DFT results

compound & symmetry & system & theory & remark & result & measured \\
\hline
gamma-MoC & P-6m2 & P = 5 GPa & PBEsol & - & resistivity from phonons at 300 K (in the basal plane) 6.851 μΩ cm; resistivity from phonons at 300 K (along c) 8.013 μΩ cm; electron-phonon coupling constant λ 0.171; electrons' mean free path at 300 K 24.31 nm & MoC (fcc, Fm-3m) at ambient pressure: resistivity 49 μΩ cm; MoC (hexagonal) at ambient pressure: resistivity 50 μΩ cm; MoC (phase not stated) at ambient pressure: electron–phonon coupling constant 0.67 \\
LiGaSb & P6$_3$/mmc & - & PBEsol & without LO-TO splitting & top optical phonon 318 cm-1 & - \\
Cu$_2$O & Pn-3m & P = 20 GPa & PBEsol & without LO-TO splitting & top optical phonon 790 cm-1 & Cu2O (cuprite, Pn-3m) at ambient pressure: highest zone-centre phonon 605 cm⁻¹ (single crystal, infrared reflectance with Kramers-Kronig transformation) \\
CsO$_3$Br & R3m & - & PBEsol & - & elastic constant C44 10.01 GPa; highest zone-centre vibration of the computed cell 786.3 cm⁻¹; Poisson's ratio (Hill average) 0.254; longitudinal speed of sound in a polycrystal 2.683 km/s; transverse speed of sound in a polycrystal 1.541 km/s; elastic Debye temperature 188.8 K & - \\
ordered Zr$_{0.5}$Ti$_{1.5}$N & Amm2 & - & r2SCAN & without LO-TO splitting & top optical phonon 604 cm-1 & - \\
WMoC & I-4m2 & - & r2SCAN & - & density of states within about 0.2 eV of the Fermi level 0.373 states/eV per atom; shear modulus (Hill average) 188.1 GPa; Young's modulus (Hill average) 470.6 GPa; elastic constant C11 679.0 GPa; elastic constant C12 119.5 GPa; elastic constant C13 179.5 GPa & - \\
cubic ReO$_3$ & - & P = 15 GPa & PBE & - & density of states within about 0.2 eV of the Fermi level 0.202 states/eV per atom; mean Fermi velocity 9.242 10⁵ m/s & - \\
rock-salt NbC & - & - & PET-OMAD-S (machine-learned potential) & - & longitudinal speed of sound in a polycrystal 7.492 km/s; transverse speed of sound in a polycrystal 4.117 km/s; elastic Debye temperature 613.9 K & Debye temperature 761 K (NaCl type, calorimetric) \\
B2AsSb & R3m & -1.5% uniaxial strain along [0001] & PBE0@PBE & - & calculated band gap 1.92 eV & - \\
WTiN & R3m & - & PBEsol & - & energy of formation -0.83 eV/atom & - \\
quartz (SiO$_2$) & P3$_1$21 & (0001)-plane biaxial strain: +2.4% & PET-OMAD-S (machine-learned potential) & - & energy relative to the unstrained cell 3.702 meV/atom; mean in-plane stress, positive in tension 1.821 GPa & - \\
ZnSiN$_2$ & P3m1 & (0001)-plane biaxial strain: +2% & PET-OMat-S (machine-learned potential) & - & energy relative to the unstrained cell 9.594 meV/atom; mean in-plane stress, positive in tension 7.074 GPa & - \\
hexagonal WC & P-6m2 & - & PET-OMat-S (machine-learned potential) & without LO-TO splitting & top optical phonon 613 cm-1 & - \\
B2 AuZn & - & - & PBEsol & - & lattice constant a 3.129 Å; density 14.23 g/cm³; mean distance to the nearest neighbour 2.709 Å & a = 3.146 Å (B2 (CsCl type)) \\
2H-SnS$_2$ & P-3m1 & (0001)-plane biaxial strain: -1.6% & PBE+D3 & - & volume 23.1 Å³/atom & - \\
L10 CuPd & - & - & PBEsol & doubtful & density of states within about 0.4 eV of the Fermi level 0.647 states/eV per atom & - \\
rock-salt TlBr & - & - & PET-OMAD-S (machine-learned potential) & - & longitudinal speed of sound in a polycrystal 2.146 km/s; transverse speed of sound in a polycrystal 1.000 km/s; elastic Debye temperature 102.2 K & TlBr (CsCl type, Pm-3m): transverse speed of sound 1.096 km/s (single crystal, 298 K, Hill average of single-crystal constants, ultrasonic pulse); TlBr (Pm-3m): longitudinal speed of sound 2.13 km/s (298 K), Debye temperature 115 K (from elastic constants) \\
Ti$_2$NbCN$_2$ & I4/mmm & - & r2SCAN & - & energy of formation -1.49 eV/atom & - \\
SrGaSiH & P3m1 & - & PBEsol & - & shear modulus (Hill average) 45.20 GPa; Young's modulus (Hill average) 106.6 GPa; elastic constant C11 154.3 GPa; elastic constant C12 35.95 GPa; elastic constant C13 24.31 GPa & - \\
zinc-blende AlP & - & +1% [001] uniaxial strain & PET-OMAD-S (machine-learned potential) & - & energy relative to the unstrained cell 0.527 meV/atom; uniaxial stress, positive in tension 0.813 GPa & - \\
HfSnC$_2$ & P-4m2 & - & vdW-DF-cx & - & elastic constant C33 192.2 GPa; elastic constant C44 50.46 GPa; Poisson's ratio (Hill average) 0.345; longitudinal speed of sound in a polycrystal 4.915 km/s; transverse speed of sound in a polycrystal 2.392 km/s; elastic Debye temperature 315.9 K & - \\
HfTa$_2$C$_3$ & I4/mmm & - & r2SCAN & - & density of states within about 0.2 eV of the Fermi level 0.275 states/eV per atom; shear modulus (Hill average) 224.4 GPa; Young's modulus (Hill average) 541.4 GPa; elastic constant C11 584.4 GPa; elastic constant C12 207.2 GPa; elastic constant C13 125.4 GPa & - \\
antifluorite Na$_2$Se & - & -1.5% [001] uniaxial strain & PBEsol & - & lowest optical phonon at the zone centre (negative if imaginary) 159.8 cm⁻¹; mean lattice thermal conductivity at 300 K 4.450 W/(m K); lattice thermal conductivity across the c axis at 300 K 4.473 W/(m K); lattice thermal conductivity along the c axis at 300 K 4.406 W/(m K); mean lattice thermal conductivity at 300 K with a single isotope of each element 4.500 W/(m K) & - \\
TiMoN$_2$ & P-6m2 & - & r2SCAN & - & resistivity times mean free path, ρλ (along c) 63.11 10⁻¹⁶ Ω m² & - \\